HSEsol predicts that Sn4S2TeSe in Pm, No. 6 has a calculated energy band gap of 0.83 eV.

HSE06@PBE predicts that α-quartz germania has a calculated energy band gap of 4.86 eV. Experimentally, it has a band gap of 6.6 eV (hexagonal, quartz type).

PBE+rVV10L gives a sheet of SnSSe (+1.6% biaxial strain in its plane) a calculated energy band gap of 1.01 eV.

r2SCAN meta-GGA gives A-type yttria in P-3m1, No. 164 a calculated energy band gap of 4.73 eV. In experiments on Y2O3 (cubic, Ia-3), the band gap is 5.6 eV.

rVV10 gives α-beryllium chloride ((100) in-plane biaxial strain of +2%, no out-of-plane cell relaxation) a calculated energy band gap of 6.06 eV.

GW (G0W0@PBEsol) gives Y3InAlN5 in Cm, No. 8 a calculated energy band gap of 2.09 eV.

HSE06@PBE predicts that Ba3O2Te in I4/mmm has a calculated energy band gap of 2.09 eV.

mBJ predicts that MgZnGa4O8 in F-43m, No. 216 has a calculated energy band gap of 4.89 eV. In the lab, MgZnGa4O8 (alloy, Fd-3m) shows a band gap of 4.75 eV (optical absorption).

SCAN predicts that Hf3Nb2O10 in I4/mmm, No. 139 has a calculated energy band gap of 0.00 eV.

HSEsol gives TaNbN2 in Imm2, No. 44 a calculated energy band gap of 0.86 eV.

HSE06@PBE gives a sheet of WMoSe4 (+1.6% uniaxial strain along a shortest lattice vector) a calculated energy band gap of 2.03 eV.

r2SCAN meta-GGA predicts that H2Hg2SiO5 in Imm2, No. 44 (remark: doubtful) has a calculated energy band gap of 1.22 eV.

r²SCAN+D4 predicts that zinc-blende AlAs in F-43m (-1% uniaxial strain along [111]) has a calculated energy band gap of 1.71 eV. Experimentally, unstrained AlAs (zinc blende, F-43m) has a band gap of 2.2 eV (300 K).

HSE06@PBE gives Hf3Si3N8 in C2, No. 5 (at the lattice parameters of Si3Ge3N8) a calculated energy band gap of 2.59 eV.

DFT (PBE) predicts that LaZnPO in P4/nmm, No. 129 ((100) in-plane biaxial strain of +1%, no out-of-plane cell relaxation) has a calculated energy band gap of 0.63 eV. In experiments on unstrained LaZnPO (P4/nmm), the band gap is 1.5 eV (approximate).

r²SCAN+rVV10 predicts that Mn2AsP2 in P6_3/mmc, No. 194 has a calculated energy band gap of 0.00 eV.

HSE06@PBE gives Bi2SeTe2 in R3m a calculated energy band gap of 0.72 eV. When Bi2SeTe2 (R-3m) is measured, the band gap is 0.3 eV (n-type).

DFT (PBEsol) gives BaSrZr2O6 in P4/mmm (+3% biaxial strain in the (001) plane) a calculated energy band gap of 2.99 eV.

DFT (PBE) gives LiAgB2Si2 in P-3m1, No. 164 (pressurized to 4.5 GPa) a calculated energy band gap of 0.00 eV.

DFT (PBEsol) predicts that D023 Pd3Tl (under biaxial strain of +1.5% in the (110) plane) has a calculated energy band gap of 0.00 eV.

DFT (PBEsol) predicts that a sheet of AlN has a calculated energy band gap of 2.93 eV.

HSE06@PBE gives Ga4Al3As7 in Cm, No. 8 (Cm site ordering, fraction of unlike pairs = 43%) a calculated energy band gap of 1.81 eV.

r2SCAN meta-GGA predicts that Ga5As3Sb2 in R3m (+1.2% biaxial strain in the (11-20) plane) has a calculated energy band gap of 0.00 eV. Experiment gives GaAs0.6Sb0.4 (alloy, F-43m) a band gap of 0.95 eV (298 K, E0 transition; flash-evaporated films and bulk samples, optical measurement).

HSE06@PBE predicts that a sheet of Sb2S3 (antimony sulfide) (at the lattice parameters of Sb2Se3) has a calculated energy band gap of 1.48 eV.